{"compound": "D022 VAl3", "expt.": "formation enthalpy = -111 kJ/mol (at 298 K, by calorimetry)", "method": "PET-OMat-S (machine-learned potential)", "formation energy [eV per atom]": -0.28}
{"compound": "Pb2Al2O5", "space_group": "Immm", "method": "MACE-MPA-0 (machine-learned potential)", "formation energy [eV per atom]": -1.96}
{"compound": "WHfO4", "space_group": "P213", "method": "r2SCAN meta-GGA", "formation energy [eV per atom]": -2.31}
{"compound": "Mg3MnO4", "space_group": "Cmmm", "method": "DFT (PBEsol)", "remark": "not the ground state", "formation energy [eV per atom]": -2.36}
{"compound": "WMoCo8Al2", "space_group": "P3m1", "method": "DFT-LDA", "remark": "doubtful: it includes the strain energy of another functional's geometry", "formation energy [eV per atom]": -0.17}
{"compound": "NbWCu2Rh2", "space_group": "Imm2", "method": "DFT (PBEsol)", "formation energy [eV per atom]": 0.04}
{"compound": "HfNi5As", "space_group": "P4/mmm", "method": "RPA@r²SCAN", "formation energy [eV per atom]": -0.33}
{"compound": "C14H18Br2At2N2", "space_group": "P-1", "method": "HSE06 hybrid DFT", "remark": "doubtful: it includes the strain energy of another functional's geometry", "formation energy [eV per atom]": -0.18}
{"compound": "CuSb2Se6", "space_group": "C2/m", "method": "r²SCAN+rVV10", "formation energy [eV per atom]": -0.06}
{"compound": "CdSnZn2Te4", "space_group": "Ama2", "method": "r2SCAN meta-GGA", "remark": "doubtful: it includes the strain energy of another functional's geometry", "formation energy [eV per atom]": -0.36}
{"compound": "CaCdGe2As4", "space_group": "P1", "method": "r2SCAN meta-GGA", "formation energy [eV per atom]": -0.34}
{"compound": "FeCo2Al", "space_group": "P4/mmm", "expt.": "FeCo2Al (alloy, Pm-3m): formation enthalpy = -90 kJ/mol (298 K, high-temperature direct synthesis calorimetry)", "method": "MACE-MPA-0 (machine-learned potential)", "formation energy [eV per atom]": -0.31}
{"compound": "PbMgSe2", "space_group": "R-3m", "system": "P-1-type order, 50% pairs of dissimilar atoms", "method": "PET-OMat-S (machine-learned potential)", "formation energy [eV per atom]": -0.87}
{"compound": "Li2TeF6", "space_group": "P-31m", "system": "P-31m-type order, 33% pairs of dissimilar atoms", "method": "SevenNet-0 (machine-learned potential)", "remark": "doubtful: it relaxed to a cell whose proportions differ from the given one's by over 8%", "formation energy [eV per atom]": -2.00}
{"compound": "Zn4AlGaO7", "space_group": "P63/mmc", "method": "DFT (PBEsol)", "formation energy [eV per atom]": -1.83}
{"compound": "ordered Ga0.5Al0.5Bi", "space_group": "Ama2", "method": "r2SCAN meta-GGA", "remark": "doubtful: it includes the strain energy of another functional's geometry", "formation energy [eV per atom]": -0.01}